Calculated properties

Cs2SnTe4 (space group Pnma); PBEsol; V/N 39.9 Å³/atom
TlIr3O6 (space group Cmcm); r²SCAN; incompressibility 67 GPa
Fe2(TeO3)3 (space group P63/m); r²SCAN; incompressibility 30 GPa
Zr19MoSb12N3Te (space group P312); r²SCAN; V/N 20.5 Å³/atom
Cs2Ni5Al2O6(AsO4)2 (space group P-1); r²SCAN+U+rVV10; V/N 13.1 Å³/atom
Ir2Sn4GeSi (space group P21); r²SCAN; ΔH_f -0.18 eV per atom
Zn(OH)2 (space group P212121); r²SCAN; G 17 GPa; Young's modulus E 46 GPa
PbVO4 (space group I41/a); r²SCAN+U; mass per unit volume 7.13 g/cm³; ΔE vs. competing phases 75 meV/atom; DOS at the Fermi level 0.19 per eV per atom
1T-Sc2CCl2 (space group P-3m1); r²SCAN; mass per unit volume 3.06 g/cm³; ΔE vs. competing phases -60 meV/atom; E_coh 5.48 eV per atom
Li2Mg3ZrO6 (space group C2/m); HSE06; theoretical smallest direct gap 6.38 eV; mass per unit volume 3.91 g/cm³
Y3InAs3 (space group P4/nmm), (001) surface, slab: large; BEEF-vdW, on RPBE's structures; energy of adsorption E_ad of hydrogen at the BEEF-vdW level 0.21 eV; BEEF-vdW-computed energy of adsorption for CO -0.52 eV; ΔΔE_ads(H − CO) from DFT with BEEF-vdW 0.73 eV
ZrNiGe (space group P-62m), (20-21) surface, without spin polarization; r²SCAN+rVV10; workfunction 4.17 eV
zircon-type PrVO4; r²SCAN; V/N 14.8 Å³/atom
Hf2Re3Al (space group P63/mmc); r²SCAN; V/N 16.9 Å³/atom
Zn8Ge3SiO16 (space group P-4); r²SCAN; V/N 11.9 Å³/atom
Hf5Te4 (space group I4/m); r²SCAN; ΔH_f -0.72 eV per atom
NaBaScWO6 (space group F-43m), (110) surface; r²SCAN; surface energy 1.28 J/m2
Ca3Sc7Pt9 (space group R3m), interstitial He; r²SCAN; binding energy (BE) of one additional He atom -0.86 eV; relaxation volume of one He interstitial 4.2 Å3; change in total magnetic moment of the cell on adding one He atom 0.00 μ_B
Y2NiSi3 (space group Pmmn); r²SCAN; average formation energy E_f for a vacancy set 1.65 eV
Ga3AlP4 (space group P-43m); r²SCAN; ΔH_f -0.57 eV per atom
HgAl2TeSe3 (space group P1); r²SCAN+rVV10; G 20 GPa; Young's modulus E 52 GPa
K9Ga25As20 (space group P-43m); r²SCAN+rVV10; theoretical E_g 0.39 eV
wurtzite MgTe; r²SCAN+rVV10; V/N 33.4 Å³/atom; vs measured: volume = 32.42 Å³/atom (diffraction)
CsNb4O10 (space group P21/c); r²SCAN; incompressibility 42 GPa